First-principles data

- YNi5Sn (space group Pnma): DFT-PBE maximum local spin moment 0.000 μ_B
- Cs3CuNiO4 (space group Cmcm): DFT-r2SCAN maximum local spin moment 0.000 μ_B
- GaVTe4 (space group P-6m2): vdW-DF-cx (remark: doubtful: it includes the strain energy of another functional's geometry) formation enthalpy -0.08 eV/atom
- W (space group Im-3m): DFT-PBE cell volume per atom 16.1 Å³ per atom; vs experiment: volume = 15.85 Å³/atom (298 K, diffraction)
- β-Y₂Si₂O₇ (space group C2/m, no. 12), +1% uniaxial strain along [001]: GW (G0W0 from PBEsol) calculated minimum direct band gap 6.923 eV
- Al₂InBN₄ (space group Cm, no. 8): PBE+D3(BJ) electron band mass 0.32 m_0
- Au₃KS₂ (space group C2/m, no. 12): DFT-PBE shortest center-to-vertex distance in the K coordination polyhedron 3.249 Å, distance from K to its farthest first-shell neighbor 3.575 Å
- grattarolaite (Fe3PO7) (space group R3m), +1.2% biaxial strain in the (0001) plane: DFT-PBE (remark: not the ground state; doubtful) calculated band gap Eg 0.39 eV
- AlGaNP (space group R3m, no. 160): DFT-r2SCAN cell volume per atom 15.3 Å³ per atom
- Zr3NbC4 (space group R-3m), -2% biaxial strain in the (0001) plane: DFT-r2SCAN DOS near EF (about ±0.2 eV) 0.244 states/eV per atom, strain energy 18.20 meV atom⁻¹, mean in-plane stress σ∥ (positive = tensile) -11.74 GPa
- GeSi₂O₆ (space group C2, no. 5), -0.8% uniaxial strain along [001]: DFT-PBE electron band mass 0.54 m_0
- zinc blende CdSe: PW91 ν_VRH 0.361, vL (polycrystal) 3.554 km s⁻¹, shear sound speed (polycrystalline) 1.656 km s⁻¹, Debye temperature ΘD from the average sound velocity 179.1 K; vs experiment: CdSe (P63mc): Poisson's ratio = 0.38 (polycrystal, 295 K, from pulse-echo speeds of sound), longitudinal speed of sound = 3.63 km/s, transverse speed of sound = 1.54 km/s (single crystal, 300 K, piezoelectrically active shear mode), Debye temperature = 180 K
- hexagonal MnAs: SevenNet-0 (machine-learned potential) cell volume per atom 15.7 Å³ per atom; vs experiment: MnAs (Pnma): volume = 16.73 Å³/atom (diffraction)
- ordered MoS₀.₅Se₁.₅ (space group Imm2, no. 44): r2SCAN+D3(BJ) calculated band gap Eg 0.84 eV
- Nb₂O₃Se (space group P3m1, no. 156), -1.5% biaxial strain in the (0001) plane: PBE+D3(BJ) cell volume per atom 13.8 Å³ per atom
- AlIn₆Sb₂As₅ (space group Cm, no. 8): DFT-r2SCAN cell volume per atom 29.3 Å³ per atom